Simulation summary

Formula, Symmetry, System, Theory, Remark, Result, measured
SbIn3O6, R3, -, SevenNet-0 (machine-learned potential), -, V/N 13.7 Å3/atom, -
HfSiO4, Fmmm, uniaxial strain ∥ [010]: -1.6%, optB88-vdW, -, effective mass of electrons 0.74 m0, -
HfPtS2Se2, P-3m1, -, GW (G₀W₀@PBE), -, computed smallest valence-to-conduction band gap at the same k-point 1.478 eV, -
ordered Sn0.5Ge0.5Se0.5Te0.5, R3m, -, hybrid DFT (HSE06), -, computed VBM–CBM gap 0.78 eV, -
PbBi2ZrO6, R3, "ordering with R3 symmetry, 100% of pairs unlike", DFT-PBE, -, computed VBM–CBM gap 2.18 eV, -
Mn4CoNi5, P4/mmm, -, DFT-PBE, -, density of states N(E) averaged over approximately E_F ± 0.2 eV 0.906 states/eV per atom; spin polarization near E_F -67.13 %; maximum local spin moment 3.555 μ_B, -
hcp Cu, -, -, DFT-PBEsol, -, a-axis lattice constant 2.524 Å; c-axis lattice parameter 4.120 Å; ρ_calc 9.284 g cm⁻³; mean distance to the closest neighbouring atom 2.523 Å; minimum distance from Cu to its nearest neighbors 2.523 Å; d_max from Cu to its first coordination shell 2.524 Å, "Cu (fc cubic, Fm-3m): density = 8.96 g/cm³ (293 K)"
HfTaNbN3, I4mm, on the lattice of HfTaNbC3, DFT-PBE, -, computed VBM–CBM gap 0.00 eV, -
ordered SrHf0.5Ti0.5O3, I4/m, ε_biax = +2.4% in the (001) plane, PET-OMat-S (machine-learned potential), -, V/N 13.5 Å3/atom, -
ScMnSi, P-62m, spins ferromagnetic, DFT-PBEsol, -, total magnetic moment per atom 0.64 μ_B/atom, -
CsK2, P63/mmc, -, DFT-PBEsol, -, V/N 70.5 Å3/atom, -
CdZn5S4Se2, P3m1, +0.8% uniaxial strain along [1-100], DFT-PBE, -, V/N 22.3 Å3/atom, -
ordered PtS0.2Se1.2Te0.6, P3m1, ε_biax = -1% in the (0001) plane, optB88-vdW, -, density of states N(E) averaged over approximately E_F ± 0.4 eV 0.339 states/eV per atom, -
MnS, P63/mmc, external pressure of 3 GPa, PET-OMat-S (machine-learned potential), -, V/N 14.4 Å3/atom, MnS (F-43m) at ambient pressure: volume = 21.95 Å³/atom (diffraction)
ScInAlN3, P3m1, -, DFT-PBE, -, V/N 11.0 Å3/atom, -
LuTaO4, P2/c, +3% biaxial strain in the (001) plane, DFT-PBE, -, d_max from Lu to its first coordination shell 2.370 Å; strain perpendicular to the (001) plane -2.287 %, -
defect chalcopyrite CdGa2S4, I-4, -, DFT-PBE, -, ρ_calc 3.831 g cm⁻³; mean distance to the closest neighbouring atom 2.346 Å; a-axis lattice constant 5.640 Å; c-axis lattice parameter 10.36 Å; Ga-site bond length averaged over the 4 nearest neighbours 2.311 Å, "density = 4.03 g/cm³ (defect chalcopyrite), a = 5.57 Å"
AlH3, Cmcm, -, PBE+D3(BJ), -, computed VBM–CBM gap 2.89 eV, "AlH3 (R-3c): optical gap = 3.72 eV (powder, UV-vis diffuse reflectance absorption edge)"
θ-TaN, P-6m2, at 12 GPa, DFT (LDA), -, density of states N(E) averaged over approximately E_F ± 0.2 eV 0.038 states/eV per atom, -
Pb5C4Ge, R3m, external pressure of 2 GPa, DFT-PBEsol, -, density of states N(E) averaged over approximately E_F ± 0.2 eV 0.192 states/eV per atom, -
AlCu, P4/mmm, ε_biax = -1% in the (110) plane, DFT-PBE, -, "density of states N(E) averaged over approximately E_F ± 0.2 eV 0.316 states/eV per atom; mean Fermi speed 9.504 10⁵ m/s; strain energy per atom 2.075 meV per atom; average in-plane normal stress (+ tensile, − compressive) -2.623 GPa", -
ordered AlP0.5Sb0.5, R3m, external pressure of 8 GPa, hybrid DFT (HSE06), -, computed smallest valence-to-conduction band gap at the same k-point 1.309 eV, -
InCuGa2O4, P-6m2, "+2.25% shear, axes [0001] and [11-20]", PBE+U, -, strain energy per atom 0.506 meV per atom; τ_shear 0.565 GPa, -
In2BP2As, P3m1, -, LAK, -, ΔH_f 0.02 eV/atom, -
MgSiO3, R3c, -, HSE06@PBE, -, computed smallest valence-to-conduction band gap at the same k-point 7.067 eV, "MgSiO3 (enstatite, Pbca): band gap = 8.8 eV (300 K, normal-incidence specular reflectance)"
ordered Sn0.25Ge0.25Si0.5O2, Immm, "+3% shear, axes [001] and [100]", DFT-PBEsol, without LO-TO splitting, maximum zone-center phonon frequency (no LO-TO splitting) 879 cm-1, -
CuAu-type In0.5Ga0.5As, -, -, DFT-PBE, doubtful, G_H 28.91 GPa; modulus of elasticity (Hill average) 73.53 GPa; elastic stiffness coefficient c11 93.58 GPa; elastic stiffness coefficient c12 27.03 GPa; elastic stiffness coefficient c13 39.53 GPa; elastic stiffness coefficient c33 83.58 GPa, -
ordered Ta0.5Nb0.5, Cmmm, "+2.25% shear, axes [010] and [001]", DFT-PBEsol, -, min. optical phonon freq. at Γ (imag. as negative) 115.8 cm-1, -
ordered Ge0.25Si0.75C, Cm, ε_biax = +2% in the (001) plane, DFT-PBEsol, -, density of states N(E) averaged over approximately E_F ± 0.2 eV 0.155 states/eV per atom, -
FeCo2NiB4, Pm, -, PET-OMat-S (machine-learned potential), without LO-TO splitting, maximum zone-center phonon frequency (no LO-TO splitting) 722 cm-1, -
GaAl2N3, C222, ε_biax = +3% in the (100) plane, WC, -, computed smallest valence-to-conduction band gap at the same k-point 2.890 eV, "GaAl2N3 (alloy, P63mc): band gap = 4.87 eV (film, optical transmittance and reflectance)"
AuIn, Pm-3m, -, DFT-PBEsol, -, density of states N(E) averaged over approximately E_F ± 0.2 eV 0.437 states/eV per atom; mean Fermi speed 10.69 10⁵ m/s, -